Simulation summary

| crystal | symmetry | system | theory | remark | result | expt. |
|---|---|---|---|---|---|---|
| R8 Si | R-3 | - | DFT-LDA | - | lowest zone-center optical phonon frequency (negative if imaginary) 123.1 cm^-1 | - |
| ZrTi3Si4 | Pmc21 | Pmc21 ordered phase, 40% dissimilar pairs | r2SCAN meta-GGA | - | ρ 4.640 g/cm3; average nearest-neighbor distance 2.508 Å; cell length a 3.676 Å; lattice parameter b 10.16 Å; unit cell dimension c 6.651 Å | - |
| LaScTaNbO8 | P2 | in the unit cell of LaLuTaNbO8 | r2SCAN meta-GGA | - | calculated bandgap 3.9 eV | - |
| ScVC2 | R-3m | -2.4% biaxial strain in the (10-10) plane | DFT (PBE) | - | lattice strain perpendicular to the (10-10) planes 1.492 % | - |
| WReS3Se | P3m1 | - | PBE+D3(BJ) | - | ΔHf -0.6 eV per atom | - |
| Ru8FePt7Bi8 | Fm-3m | - | DFT (PBE) | - | average volume per atom 20 Å3/atom | - |
| SnMgO2 | - | sheet, +1% biaxial strain in its plane | HSE06@PBE | doubtful: the k-points may have missed a band edge, or a crossing of bands | calculated bandgap 3.1 eV | - |
| Al2PAs | P3m1 | +2.4% shear strain between [0001] and [1-100] | GLLB-SC | doubtful | electron effective mass 0.37 m₀ | - |
| Ge3SiO8 | C2/m | applied [100]–[010] shear of +0.75% | DFT (PBEsol) | - | calculated smallest direct gap 2.245 eV | - |
| Ga3Al3As2Sb4 | Cm | (100) plane strained biaxially by -2.4%, remaining dimensions unchanged | DFT (PBEsol) | - | directionally averaged hole effective mass (harmonic mean) 0.178 m₀; strain energy per atom 15.18 meV atom⁻¹; average of the two in-plane principal stresses (tension taken as positive) -3.851 GPa | - |
| HfZr3Se8 | P-4m2 | at 0.5 GPa | PET-MAD-S 1.6 (machine-learned potential) | - | average volume per atom 24 Å3/atom | - |
| WMoSe4 | P-6m2 | ε_biax = +0.75% in the (0001) plane | HSE06@PBE | - | calculated bandgap 1.2 eV | Mo0.5W0.5Se2 (monolayer, P63/mmc): optical gap = 1.57 eV (monolayer, 300 K, photoluminescence) |
| MoSi | P213 | ε_biax = +1.2% in the (110) plane | DFT (PBE) | - | ρ 6.985 g/cm3; average nearest-neighbor distance 2.454 Å; shortest Si–X distance (X in the first shell) 2.443 Å; maximum first-shell Si–neighbour separation r_max 3.050 Å; lattice strain perpendicular to the (110) planes -0.792 % | - |
| cubic double perovskite Sr2MnWO6 | - | - | HSEsol | - | largest local magnetic moment (spin contribution) 4.505 μB | Sr2MnWO6 (P21/c): ordered moment = 4.54 μB (for Mn, 2.4 K, neutron powder diffraction) |
| SbPF10 | P-1 | - | PBE0@PBE | - | calculated smallest direct gap 7.341 eV | - |
| In4P2AsSb | Pmm2 | +1.5% [010] uniaxial strain | GFN1-xTB (tight binding) | - | average volume per atom 29 Å3/atom | - |